Simulation summary

titanium monosilicide (Cmcm, orthorhombic) by PET-MAD-S 1.6 (machine-learned potential) => volume 15 Å³ per atom
KHTe (P1, triclinic) by HSE => volume 30 Å³ per atom
beta-beryllium monoxide by DFT-LDA => volume 7 Å³ per atom [experimental value: volume 6.97 Å³/atom (diffraction)]
Ba-Al compound BaAl (Cmcm, orthorhombic) by DFT-LDA => volume 34 Å³ per atom
magnesium zinc oxide (Mg3ZnO4) (I4/mmm, tetragonal) by GGA-PBEsol => volume 9 Å³ per atom
magnesium tin zinc oxide (MgSn2Zn4O7) (R3m, rhombohedral) by GGA-PBEsol => volume 13 Å³ per atom
Mg4STe3 (Cm, monoclinic), -1% biaxial strain in the (001) plane by rMS-RPBEl => volume 31 Å³ per atom
In4PNSb2 (R3m, rhombohedral) by r²SCAN => volume 27 Å³ per atom
RuRhPbO6 (P312), at 8 GPa by GGA-PBEsol (remark: doubtful) => volume 12 Å³ per atom
Ti-Cr-Ni-Al compound TiCrNiAl (F-43m, cubic), -2.4% uniaxial strain along [001] by r²SCAN => volume 14 Å³ per atom
CdI2-type palladium ditelluride by sX-LDA => volume 23 Å³ per atom [experimental value: volume 23.90 Å³/atom (113 K, diffraction)]
BeZnSi2Sb4 (I-4) by LC-ωPBE => volume 25 Å³ per atom